HSE12s predicts that RhLi7 (Fm-3m) (+1.12% [001]/[110] shear strain) has a density of states within about 0.2 eV of the Fermi level of 0.345 states/eV per atom. EAM (force field) predicts that TaTiAl10 (R-3) (under biaxial strain of -1.5% in the (11-20) plane) has an energy relative to the unstrained cell of 2.131 meV/atom and a mean in-plane stress, positive in tension of -1.410 GPa. PET-MAD-S 1.6+D3(BJ) (machine-learned potential) predicts that Mg2Cd3Se3Te2 (R3m) (under biaxial strain of -1.5% in the (10-10) plane) has a volume of 29 Å³/atom. DFT (r2SCAN) predicts that WAl12 (Im-3) has a volume of 17 Å³/atom. DFT (PBEsol) predicts that NaScSe2 (P63/mmc) (using the NaScS2 cell parameters) has a mean distance to the nearest neighbour of 2.670 Å and a mean distance from the Se site to its 6 nearest neighbours of 2.716 Å. DFT (PBEsol) predicts that Cu2STe (R3m) (external pressure of 3 GPa) has a volume of 19 Å³/atom. DFT (PBEsol) predicts that Cd4HgZnTe6 (P3m1) has a volume of 33 Å³/atom. PET-MAD-S 1.6 (machine-learned potential) predicts that TiGaPt10P2 (I4/mmm) has an energy of formation of -0.6 eV/atom. DFT (r2SCAN) gives tin ditelluride (Pa-3) (under biaxial strain of -3% in the (111) plane) a volume of 36 Å³/atom. DFT (r2SCAN) gives SnGeSe2 (Pmn21) (uniaxial [100] strain of +0.5%) a hole mass (harmonic mean over directions) of 0.277 m_e. DFT (PBEsol) gives 2H-silver aluminum oxide (under biaxial strain of +2.4% in the (11-20) plane, other dimensions fixed) a median energy of the optical transitions of 4.532 eV, an energy relative to the unstrained cell of 16.54 meV/atom and a mean in-plane stress, positive in tension of 9.829 GPa. DFT (PBEsol) gives PtCu8 (I4/mmm) a density of states within about 0.2 eV of the Fermi level of 0.298 states/eV per atom. hybrid DFT (HSE06) gives copper zinc tin sulfide (Ama2) (+2.4% axial strain along [100] at fixed cross-section) a density of states within about 0.4 eV of the Fermi level of 0.123 states/eV per atom. mTASK gives La2PdPtAu2Al4 (Amm2) (remark: doubtful) a density of states within about 0.2 eV of the Fermi level of 0.490 states/eV per atom. DFT (r2SCAN) gives NaLiNb2Te4 (P-3m1) (using the NaLiNb2Se4 cell parameters) an elastic constant C33 of 191.2 GPa, an elastic constant C44 of 94.19 GPa, a Poisson's ratio (Hill average) of 0.287, a longitudinal speed of sound in a polycrystal of 5.331 km/s, a transverse speed of sound in a polycrystal of 2.913 km/s and an elastic Debye temperature of 360.5 K. Experimentally, HfSe2 (phase not stated) has a band gap of 1.13 eV (single crystal, 298 K, indirect, E perpendicular to c, optical transmission). r2SCAN+D3(BJ) predicts that hafnium diselenide (P63/mmc) has a calculated band gap of 0.2 eV. SevenNet-l3i5 (machine-learned potential) predicts that PbTaNbO6 (P-1) (P-1 site ordering, fraction of unlike pairs = 67%) has an energy of formation of -2.4 eV/atom. SevenNet-l3i5 (machine-learned potential) predicts that TiMoCo10 (R-3) has a lowest optical phonon at the zone centre (negative if imaginary) of 71.08 cm⁻¹. r2SCAN+rVV10+SOC predicts that Pd6SbTe2 (I4mm) has a volume of 19 Å³/atom. In experiments on unstrained Si (Ia-3), the band gap is 0.03 eV (far-infrared transmission). TM predicts that BC8 silicon (uniaxial [110] strain of -3%) has a calculated band gap of 0.0 eV. As measured, AlAs (F-43m) has a band gap of 2.1 eV (zinc blende, photoresponse of surface barrier contact). DFT (r2SCAN) predicts that zinc-blende aluminum arsenide (F-43m) has a calculated band gap of 1.8 eV. AM05 predicts that Pb4SnSe3Te2 (I4mm) has a hole mass (harmonic mean over directions) of 0.222 m_e. DFT (PBEsol) predicts that SnSi3Te8 (C2) has a hole mass (harmonic mean over directions) of 0.336 m_e. optB88-vdW predicts that IrMn8 (I4/mmm) (using the IrNi8 cell parameters) has a density of states within about 0.2 eV of the Fermi level of 1.491 states/eV per atom.